Calculated properties

## NiI₂ (space group Pnnm, #58)
r2SCAN+rVV10 results
largest atomic moment: 1.35 μB
magnetisation: 0.00 T
lead of parallel spins over the best other order: -119 meV per magnetic atom
lab value: NiI2 (R-3m): ordered moment 1.6 μB (for Ni, 4.2 K, neutron diffraction)

## murdochite-type Ni6MnO8 (space group Fm-3m)
r2SCAN+U results
largest atomic moment: 2.66 μB

## O3-FeNaO₂
r2SCAN results
largest atomic moment: 3.90 μB
magnetisation: 0.00 T
lead of parallel spins over the best other order: -18.3 meV per magnetic atom
lab value: saturation moment per atom 1.25 μB (in a saturating field, pulsed-field magnetization to 25 T); FeNaO2 (β, Pna21): ordered moment 4.2 μB (for Fe, 290 K)

## Be₂Co₃Nb₃P (space group P6̄2m, #189)
r2SCAN results
largest atomic moment: 0.08 μB
magnetisation: 0.02 T
size of the spin polarisation at Fermi level: 8 %
lead of parallel spins over the best other order: 0.0 meV per magnetic atom

## Cr₅BaSe₈ (space group C2/m, #12)
PBE results
largest atomic moment: 2.80 μB
magnetisation: 0.00 T
size of the spin polarisation at Fermi level: 0.0 %
lead of parallel spins over the best other order: -14 meV per magnetic atom

## NH₄WCl₄ (space group C2, #5)
r2SCAN+rVV10 results
largest atomic moment: 1.15 μB
magnetisation: 0.15 T

## RbVCl3 (space group P63/mmc)
HSE06 results
largest atomic moment: 2.44 μB
magnetisation: 0.00 T
lead of parallel spins over the best other order: -116 meV per magnetic atom
lab value: ordered moment 2.3 μB (for V, extrapolated to 0 K)

## Pa₂CoO₆ (space group C2/m, #12)
r2SCAN+U results
largest atomic moment: 2.65 μB
magnetisation: 0.00 T
lead of parallel spins over the best other order: -1 meV per magnetic atom

## Ni₄Fe₂KSe₂ (space group P4/mmm, #123)
PBE results
largest atomic moment: 2.95 μB
magnetisation: 0.00 T
size of the spin polarisation at Fermi level: 0.0 %
lead of parallel spins over the best other order: -1 meV per magnetic atom

## Au₂MgGd (space group Fm3̄m, #225)
r2SCAN+rVV10 results
remark: the magnetic order is undecided
largest atomic moment: 7.09 μB
magnetisation: 0.00 T
size of the spin polarisation at Fermi level: 0.0 %
lead of parallel spins over the best other order: -2 meV per magnetic atom

## Co₂TeSe (space group P6̄m2, #187)
r2SCAN+rVV10 results
largest atomic moment: 1.54 μB
magnetisation: 0.48 T
size of the spin polarisation at Fermi level: 10 %
lead of parallel spins over the best other order: 12 meV per magnetic atom

## Eu₂H₃Cl (space group P3̄m1, #164)
r2SCAN results
remark: the magnetic order is undecided
largest atomic moment: 6.64 μB
magnetisation: 1.73 T
lead of parallel spins over the best other order: 0.0 meV per magnetic atom